First-principles data

## α-quartz SiO2 (#154)
HSE06@PBE results
calculated smallest direct gap: 7.968 eV
expt.: SiO2 (P42/mnm): optical gap 8.75 eV (single crystal, 290 K, optical absorption threshold)

## Ni3ZnAg2Cu9 (Cm)
GGA-PBEsol results
average DOS within approximately ±0.4 eV of the Fermi level: 0.536 states/eV per atom

## tetragonal YMn2C2 (#139), spins antiparallel between neighbouring (110) planes
LDA results
remark: doubtful: it includes the strain energy of another functional's geometry
ΔE vs. FM start: -3.23 meV per Mn atom

## trigonal TiNbNi2Zn2 (#164), -1.5% biaxial strain parallel to (0001)
WC results
average DOS within approximately ±0.2 eV of the Fermi level: 0.468 states/eV per atom

## rhombohedral In5NP2As2 (#160)
LDA results
formation energy: -0.08 eV/atom

## monoclinic NbSn2PtTe7Se (#6), -2.25% [001] uniaxial strain
GGA-PBEsol results
longest Sn bond length in the first coordination shell: 3.058 Å
⟨ε⊥⟩: 0.959 %

## tetragonal BaYbFe4O7 (#82)
mTASK results
remark: 4f moments left out
magnetic moment: 1.38 Bohr magnetons per atom

## rhombohedral ordered Ba0.5Ca1.5Ni3Cu (#160)
MACE-MPA-0 (machine-learned potential) results
formation energy: -0.08 eV/atom

## cubic LaIrSi (#198), 0.5 GPa
PET-OMat-S (machine-learned potential) results
average volume per atom: 22.1 Å^3/atom
expt.: LaIrSi (P213) at ambient pressure: volume 21.47 Å³/atom (diffraction)

## ScInAl2O6 (Cm)
r²SCAN+D3(BJ) results
one-third of the trace of the high-frequency dielectric tensor: 3.709
orientationally averaged refractive index in the long-wavelength limit: 1.926

## cubic Sn3P4 (#215), +0.8% biaxial strain parallel to (111)
HSE results
onset of the high-absorption region (α ≥ 10/μm): 2.247 eV
reflectance R at λ = 589 nm: 34.91 %
real refractive index (589 nm): 3.855
extinction coefficient at 589 nm: 0.345
real refractive index (193 nm): 1.553
extinction coefficient at 193 nm: 2.665

## SrMgCoGa2 (P4/mmm), spins alternating (110) planes
GGA-PBEsol results
magnetic moment: 0.00 Bohr magnetons per atom

## monoclinic Ag5Au3 (#10)
EAM (force field) results
average volume per atom: 16.9 Å^3/atom

## BaCo3Ni2 (P6/mmm)
GGA-PBEsol results
average volume per atom: 14.5 Å^3/atom

## tetragonal SrVMnP2 (#119)
rVV10 results
remark: doubtful
element-resolved orbital moment for the most magnetic element: 0.030 Bohr magnetons
Poisson's ratio νH in the Hill approximation: 0.285
longitudinal wave velocity of the polycrystalline aggregate: 4.835 km s⁻¹
shear sound speed (polycrystalline): 2.651 km s⁻¹
Debye temperature from elastic wave velocities: 333.0 K

## cubic MoMnFeZn (#216), -4.5% biaxial strain parallel to (001)
vdW-DF2 results
magnetic moment: 0.41 Bohr magnetons per atom

## monoclinic Ta2WTe3S3 (#8)
r²SCAN+D3(BJ) results
average volume per atom: 22.8 Å^3/atom

## monoclinic TlCuTiSe3 (#11)
mBEEF results
remark: doubtful: it includes the strain energy of another functional's geometry
formation energy: -0.76 eV/atom

## monoclinic C6H18F2N2Pd (#12)
rVV10 results
remark: doubtful
electron band mass: 1.98 m0

## trigonal ScAgSe2 (#156)
MACE-MPA-0 (machine-learned potential) results
G_VRH: 16.31 GPa
Young's modulus E in the Hill approximation: 44.62 GPa
c11: 79.57 GPa
c12: 35.92 GPa
c13: 46.81 GPa
c33: 92.44 GPa

## tetragonal RhAu3Cu4 (#139)
GGA-PBEsol results
lowest zone-center optical phonon frequency (negative if imaginary): 82.02 cm^-1

## tetragonal Hf2CoIr2NiAl2 (#115)
r²SCAN+SOC results
magnetic moment: 0.15 Bohr magnetons per atom

## trirutile CuTa2O6, -1.5% [110] uniaxial strain
PET-OMat-S (machine-learned potential) results
average volume per atom: 11.7 Å^3/atom

## Ir4B (R-3m)
HSE results
remark: doubtful: it includes the strain energy of another functional's geometry
formation energy: -0.01 eV/atom